Computed values

Ba8Ir4Al3Ga (space group R3m); HSE06; volume: 37.5 Å³/atom
ordered InP0.2As0.8 (space group Imm2, No. 44); PBEsol; volume: 27.7 Å³/atom
Ti6AlGaC (space group F-43m, No. 216); PBEsol; volume: 14.9 Å³/atom
rubidium hexaiodopalladate (space group I4/m, No. 87); SevenNet-0 (machine-learned potential) (remark: doubtful); volume: 41.7 Å³/atom; vs observed: Rb2PdI6 (Fm-3m): volume = 38.87 Å³/atom (diffraction)
CsPbSe3 (space group P-1, No. 2); PET-OMAD-S (machine-learned potential); volume: 35.9 Å³/atom
lead telluride (space group P63/mmc, No. 194); r2SCAN; volume: 35.4 Å³/atom; vs observed: PbTe (Fm-3m): volume = 33.36 Å³/atom (120 K, diffraction)
La2AsSe (space group C2/c); r2SCAN; volume: 29.1 Å³/atom
Fe6Co5Ni (space group P-3m1, No. 164); SevenNet-l3i5 (machine-learned potential); volume: 11.5 Å³/atom
iron disilicide (space group P4/mmm, No. 123); MACE-MPA-0 (machine-learned potential); volume: 12.6 Å³/atom; vs observed: volume = 12.88 Å³/atom (diffraction)
ordered Al0.5Ga1.5Te5 (space group P1, No. 1); PET-OMAD-S+D3(BJ) (machine-learned potential); volume: 28.2 Å³/atom
PrTeCl (space group P4/nmm, No. 129); PBEsol; volume: 26.2 Å³/atom
ZnGeTe (space group P3m1, No. 156); PBEsol; volume: 21.8 Å³/atom
NaBeP (space group P4/nmm, No. 129); PBEsol; volume: 15.6 Å³/atom
ordered MnAl0.75Ga0.25Ge (space group I4mm, No. 107); r2SCAN; volume: 14.9 Å³/atom
chalcopyrite ZnGeP2 (space group I-42d); HSE12s; volume: 20.1 Å³/atom; vs observed: volume = 20.05 Å³/atom (diffraction)
Cu2GaAsSe4 (space group I-42m, No. 121); r2SCAN; volume: 23.1 Å³/atom
Ni6CoPt (space group P-6m2, No. 187); EAM (force field); volume: 11.1 Å³/atom
LiGaSi (space group F-43m); PET-OMat-S+D3(BJ) (machine-learned potential); volume: 16.1 Å³/atom; vs observed: volume = 18.83 Å³/atom (diffraction)
MgYScPd3 (space group I4/mmm, No. 139); WC; volume: 18.1 Å³/atom
Zr3Co2Cu3 (space group P-62m); r2SCAN; volume: 15.6 Å³/atom
TiCrAs (space group P-62m, No. 189); PBEsol; volume: 13.6 Å³/atom
Al2Sn2Si2O11 (space group P-1, No. 2); SevenNet-l3i5+D3(BJ) (machine-learned potential); volume: 14.4 Å³/atom
Y6PdPtAg4 (space group I4/mmm); PBEsol; volume: 22.1 Å³/atom
Ti2Al3 (space group P4/m, No. 83); r2SCAN; volume: 15.9 Å³/atom
ordered Fe4NiIn1.5Ga0.5 (space group Pm, No. 6); PBEsol; volume: 13.0 Å³/atom
Ba3TaTi2O9 (space group P-3m1, No. 164); PBEsol; volume: 12.9 Å³/atom
MgCd2Zn3S6 (space group P31m, No. 157); PBEsol; volume: 21.5 Å³/atom
Zr8C3N2 (space group C2/m, No. 12); PET-OMat-S (machine-learned potential); volume: 15.6 Å³/atom
AuAlS2 (space group Ibam); HSE06+D3; volume: 21.9 Å³/atom
NaCu2CaYS4 (space group P-42m); r2SCAN; volume: 23.6 Å³/atom
YCr2O6 (space group P-31m); PBEsol; volume: 11.1 Å³/atom
PtAg2 (space group P-3m1, No. 164); PBEsol; volume: 15.9 Å³/atom